Calculated properties

| formula | space group | system | functional | remark | theoretical E$_{g}$ [eV] | lab value |
|---|---|---|---|---|---|---|
| InGaSe2 | R3m | sheet, 2 layers | MS2 | - | 1.34 | - |
| SrCu$_{2}$B$_{2}$O$_{6}$ | No. 140 | - | HSE | not the ground state | 3.27 | - |
| Ag | Fm-3m | (111) surface, 18.7 Å film | GGA-PBE | - | 0.00 | bulk Ag (Fm-3m): band gap 0 eV (a metal, no gap) |
| Na$_{4}$MgTe$_{2}$BrCl | No. 107 | - | GGA-PBE | - | 0.58 | - |
| ZnCdGa4O8 | F-43m | - | PBE0@PBE | - | 4.34 | - |
| HfZr$_{2}$SnS$_{8}$ | No. 8 | nanosheet, 2 layers | r2SCAN+rVV10 | - | 1.24 | - |
| 1T-tin diselenide | - | - | HSE | - | 1.31 | band gap 1.0 eV (CdI2 type (C6), indirect) |
| BaSn | No. 63 | (001) surface, 18.9 Å film | GGA-PBE | - | 0.00 | - |
| HfSi3C4 | P3m1 | - | GGA-PBEsol | - | 1.09 | - |
| Cu2SnS3 | Cc | (010) surface, 17.1 Å film | SCAN | - | 0.17 | - |
| MgZnO$_{2}$ | No. 12 | - | AM05 | - | 2.26 | MgZnO2 (alloy, P63mc): band gap 4.5 eV (film) |
| GeSb$_{2}$Se$_{4}$ | No. 160 | - | LDA | - | 0.17 | - |
| nickel monoaluminide | - | (110) thin film, about 12 Å thick, with Cu for the outermost Al | WC | - | 0.00 | - |
| zinc-blende gallium arsenide | No. 216 | - | HSE03 | - | 1.23 | band gap 1.43 eV (sphalerite, at Γ) |
| aluminum antimonide | No. 216 | - | rVV10 | - | 1.03 | band gap 1.62 eV (300 K) |
| tin carbide | No. 186 | (10-10) surface, 6.2 Å film, hydrogen-capped | GGA-PBEsol | - | 2.12 | - |
| ScIn2GaO6 | R3 | - | WC | - | 2.33 | - |
| IrPt$_{4}$ | No. 87 | - | GGA-PBEsol | - | 0.00 | - |
| theta-alumina | - | (001) surface, 5.5 Å film | GGA-PBEsol | - | 3.04 | bulk Al2O3 (θ, C2/m): band gap 7.4 eV |
| Sr$_{2}$ZrTiO$_{6}$ | No. 123 | - | LAK | - | 2.90 | - |
| In$_{2}$GaAs$_{3}$ | No. 119 | (100) surface, 4.2 Å film | LDA | - | 1.05 | - |
| nickel germanide | No. 166 | (11-20) surface, 8.4 Å film | GGA-PBEsol | - | 0.00 | - |
| GaB3P4 | P-43m | - | HSE | - | 1.10 | - |
| yttrium tantalate | No. 13 | (010) surface, 10.7 Å film | PBE0@PBE | - | 6.92 | YTaO4 (P2/c): optical gap 5.1 eV (at an unstated temperature, from absorption and luminescence, on a powder) |
| antifluorite lithium selenide | - | - | HSE06@PBE | - | 3.79 | - |
| molybdenum tetraboride | No. 71 | (110) surface, 5.1 Å film | GGA-PBE | - | 0.00 | - |
| chalcopyrite copper gallium sulfide | No. 122 | - | GGA-PBEsol | - | 0.84 | band gap 2.53 eV (with an exciton binding energy of 29 meV added, extrapolated to 0 K, by photoluminescence, on a single crystal) |
| alpha-LiFeO2-type lithium indium oxide | - | (100) surface, 6.5 Å film | HSE06@PBE | - | 3.22 | LiInO2 (I41/amd): optical gap 4.0 eV (from a Tauc plot, at an unstated temperature, by diffuse reflectance, on a powder) |
| LiMgVO4 | Cmcm | - | PBE0 | - | 5.68 | band gap 3.43 eV (powder, UV-Vis diffuse reflectance) |
| scheelite SrWO4 | I41/a | - | LDA | - | 4.25 | - |
| GaBNAs | P-6m2 | - | PBE+D3(BJ) | - | 0.00 | - |
| GeTiO$_{4}$ | No. 65 | (100) surface, 9.6 Å film | LDA | - | 0.93 | - |